DFT results

1. MnRb₂F₆ (Fm3̄m), +1.6% biaxial strain in the (111) plane: DFT-LDA maximum local spin moment 2.496 μ_B
2. beta-CuCl: hybrid DFT (HSE06) theoretical direct gap Eg,dir 1.645 eV [lab value: CuCl (F-43m): band gap = 3.3 eV]
3. AlYSi₂O₇ (C2): SevenNet-l3i5 (machine-learned potential) ΔEf -3.0 eV atom⁻¹
4. FeCo2Ni (Pmm2): MEAM (force field) Hill-averaged shear modulus GH 80.78 GPa, E_VRH 214.3 GPa, VRH Poisson's ratio 0.326, longitudinal sound velocity vl (polycrystalline) 6.043 km s⁻¹, S-wave velocity of the polycrystalline material 3.069 km s⁻¹, θD from elastic constants 457.1 K
5. tetragonal NbNaO₃ (P4/mbm), +1% biaxial strain in the (100) plane: HSE06@PBE theoretical direct gap Eg,dir 3.872 eV [lab value: unstrained NbNaO3 (Pbcm): smallest direct gap = 4.45 eV (295 K, spectroscopic ellipsometry)]
6. Sn₃GeSi₂N₈ (Pm), +1.5% biaxial strain in the (100) plane: DFT-LDA (remark: doubtful) hole effective mass mh* harmonically averaged over directions 1.774 m₀
7. Li2CoGeO4 (P2/m), +2% uniaxial strain along [010]: DFT (PBE) average volume per atom 9 Å³ per atom
8. Ti₄GeSi₃ (R3): DFT-LDA average volume per atom 15 Å³ per atom
9. GeSe, two-dimensional structure: DFT-LDA conduction band minimum below the vacuum level 4.5 eV
10. SnHgSeTe (P4/mmm): vdW-DF-cx electronic DOS in a window of about ±0.2 eV centered on the Fermi energy 0.320 states/eV per atom, average band velocity magnitude at EF 6.684 10⁵ m/s
11. B2 WMo (Pm-3m), -4.5% uniaxial strain along [111]: DFT (PBEsol) (remark: without LO-TO splitting) highest-frequency Γ mode without LO–TO splitting 226 cm-1
12. Al₅Co₄NbTi₂ (Pm), -2.25% biaxial strain in the (100) plane: DFT (PBEsol) unit-cell parameter a 5.469 Å, b lattice parameter 3.593 Å, unit-cell parameter c 8.349 Å, crystallographic density Dx 5.922 g/cm³, mean nearest-neighbour distance 2.504 Å, distance from niobium to the closest atom in its first coordination shell 2.558 Å
13. ZrSe₂, two-dimensional structure: DFT (PBEsol) ionization energy 5.5 eV
14. FeCo₃ (P4/mmm): DFT (PBE) (remark: not the ground state) magnetization M 1.0 μ_B/atom
15. Fe₄GdGe₂ (Pnnm): PBE+U magnetization M 0.2 μ_B/atom
16. PbAg₂ (Fm3̄m): DFT (PBEsol) crystallographic density Dx 9.905 g/cm³, mean nearest-neighbour distance 2.845 Å, unit-cell parameter a 6.570 Å, average distance from the Ag site to its 4 nearest neighbors 2.845 Å
17. PbNa₄O₄ (P1̄): PBE+D3(BJ) (remark: doubtful) hole effective mass mh* harmonically averaged over directions 1.587 m₀
18. Mo₂WTa (P2/m), -1% biaxial strain in the (001) plane: EAM (force field) average volume per atom 16 Å³ per atom
19. La2LuAl3O9 (Cmmm), at 6 GPa: DFT (PBE) hole effective mass mh* harmonically averaged over directions 0.861 m₀
20. CuI, two-dimensional structure: DFT-LDA (remark: doubtful) hole effective mass mh* harmonically averaged over directions 0.614 m₀
21. AgLiSe (P4/nmm), -1% biaxial strain in the (001) plane: DFT (PBE) average volume per atom 18 Å³ per atom
22. C9Si7 (Pm): GFN1-xTB (tight binding) average volume per atom 11 Å³ per atom
23. AlGaO₃ (R3), +3% biaxial strain in the (0001) plane: DFT (PBEsol) hole effective mass mh* harmonically averaged over directions 1.542 m₀, strain energy 24.64 meV atom⁻¹, mean in-plane normal stress in the tension-positive convention 13.40 GPa
24. Na3BiSe4 (I-43m): DFT (r2SCAN) VRH Poisson's ratio 0.429, longitudinal sound velocity vl (polycrystalline) 2.371 km s⁻¹, S-wave velocity of the polycrystalline material 0.836 km s⁻¹, θD from elastic constants 94.56 K
25. Al₃B₅N₈ (C2): DFT-LDA (remark: doubtful: it includes the strain energy of another functional's geometry) ΔEf -1.3 eV atom⁻¹
26. AlGaIn₂O₆ (R3): DFT (PBEsol) effective mass of electrons 0.22 m₀
27. Fe₂BiLaO₆ (R3): hybrid DFT (HSE06) theoretical direct gap Eg,dir 3.288 eV, maximum local spin moment 4.128 μ_B [lab value: Fe2BiLaO6 (orthorhombic perovskite, Pnma): band gap = 2.17 eV (ceramic, UV-Vis-NIR diffuse reflectance)]
28. ZrZn₄Sb₂As₂ (P4/mmm): MACE-MPA-0 (machine-learned potential) bulk modulus K 60 GPa
29. MnFePtCo (Pmmm): DFT (PBEsol) unit-cell parameter a 3.653 Å, b lattice parameter 3.660 Å, unit-cell parameter c 7.183 Å, crystallographic density Dx 12.62 g/cm³, mean nearest-neighbour distance 2.561 Å, distance from manganese to the closest atom in its first coordination shell 2.561 Å
30. SrSeS (Cc): DFT-LDA (remark: without LO-TO splitting) highest-frequency Γ mode without LO–TO splitting 321 cm-1
31. ZrHfBa₂O₆ (Fm3̄m), -2% biaxial strain in the (001) plane: DFT (PBEsol) strain energy 15.07 meV atom⁻¹, mean in-plane normal stress in the tension-positive convention -8.418 GPa
32. GaMn₂Li₃O₆ (C2/m): DFT (r2SCAN) magnetization M 0.0 μ_B/atom